crystal	space group	case	method	result	measured
Co2ZnGeSi	P3m1	-	DFT (r2SCAN)	formation energy -0.12 eV/atom	-
ScAuSe$_2$	R-3m	-	hybrid DFT (HSE06)	calculated band gap 1.54 eV	-
ZrTlTe$_2$	P6$_3$/mmc	-	DFT (r2SCAN)	net magnetic moment 0.00 μB/atom	-
LiTaWO6	P-421m	-	DFT (PBE)	volume 11.7 Å³/atom	-
Sn$_2$MgF$_6$	Pnnm	-	DFT (PBE)	net magnetic moment 0.00 μB/atom	-
Sn$_2$NiGd$_2$Li$_3$	Pn-3m	-	DFT (r2SCAN)	net magnetic moment 0.00 μB/atom	-
triclinic CrTiF6	P-1	-	r²SCAN+U	net magnetic moment 0.00 μB/atom	-
potassium ferrite	R32	-	r²SCAN+U	volume 18.6 Å³/atom	KFeO2 (Pbca): volume = 15.55 Å³/atom (diffraction)
AgCuI2	P-42m	-	r²SCAN+rVV10	net magnetic moment 0.00 μB/atom	-
ScFeF$_6$	R-3	-	DFT (r2SCAN)	shear modulus 29.7 GPa; Young's modulus 55 GPa	-
vacancy-ordered double perovskite potassium hexaiodoplatinate	Fm-3m	-	hybrid DFT (HSE06)	calculated least direct gap 0.98 eV	K2PtI6 (P4/mnc): optical gap = 1.36 eV (powder)
Ca6La3C	R-3m	-	DFT (PBE)	formation energy -0.01 eV/atom	-
Mo$_2$FeCsO$_8$	P-3	-	r²SCAN+U	density 3.83 g/cm³; energy above competing phases -14 meV/atom	-
cadmium sulfate	Cmcm	-	hybrid DFT (HSE06)	calculated least direct gap 5.64 eV	-
GaAuTi	P6$_3$/mmc	-	DFT (r2SCAN)	density 10.60 g/cm³; energy above competing phases 3 meV/atom; cohesive energy 4.13 eV/atom; states at Fermi level 0.55 per eV per atom	-
ordered K$_{1.25}$Na$_{0.75}$PtAs$_2$	Pmm2	start: r²SCAN	G0W0 from r²SCAN	least direct gap by G0W0 from r2SCAN 0.74 eV; excess of the least direct gap over the band gap by G0W0 from r2SCAN 0.07 eV	-